Sc3GaC (Pm-3m) by DFT (PBE) → ΔHf -0.71 eV/atom
HfSeTe (P-3m1, no. 164) by DFT-LDA (remark: doubtful: it includes the strain energy of another functional's geometry) → ΔHf -0.92 eV/atom
ReS4W (P2_1/m, no. 11) by r2SCAN meta-GGA (remark: doubtful: it includes the strain energy of another functional's geometry) → ΔHf -0.63 eV/atom
M'-O4TaY by DFT-LDA (remark: doubtful: it includes the strain energy of another functional's geometry) → ΔHf -3.65 eV/atom [measured: formation enthalpy = -2067 kJ/mol, or -3.571 eV/atom (M' monoclinic, powder, 298 K, oxide melt solution calorimetry with literature oxide enthalpies)]
TaNb3N4 (P-6m2) by revPBE (remark: doubtful: it includes the strain energy of another functional's geometry) → ΔHf -1.01 eV/atom
GeNi3PtSi3 (Pm, no. 6) by DFT (PBE) (remark: doubtful: it includes the strain energy of another functional's geometry) → ΔHf -0.46 eV/atom
Au4In2NiSn (Pmm2, no. 25) by DFT (PBE) → ΔHf 0.01 eV/atom
CdCu2GeO4 (I4mm, no. 107) by r2SCAN meta-GGA → ΔHf -0.84 eV/atom
Se2Ta (R-3m, no. 166) by r2SCAN+rVV10 (remark: doubtful: it includes the strain energy of another functional's geometry) → ΔHf -0.89 eV/atom
ordered Hg0.5Mg0.5Se0.5Te0.5 (R3m, no. 160) by LAK (remark: doubtful: it includes the strain energy of another functional's geometry) → ΔHf -0.61 eV/atom
Al2LaO6Y (P-3m1, no. 164) by DFT (PBE) → ΔHf -3.12 eV/atom
ordered AgCl0.8Br0.2 (I4/mmm, no. 139) by DFT (PBEsol) → ΔHf -0.41 eV/atom
Cl6Pb2Zn (I4/mmm, no. 139) by r2SCAN meta-GGA → ΔHf -1.26 eV/atom
MoSe4Sn (Imma, no. 74) by MACE-MPA-0 (machine-learned potential) → ΔHf -0.33 eV/atom
BiInNi2 (Immm, no. 71) by MACE-MPA-0 (machine-learned potential) → ΔHf 0.14 eV/atom
Mo2Se8TaW (P3m1, no. 156) by PBE+D3(BJ) → ΔHf -0.67 eV/atom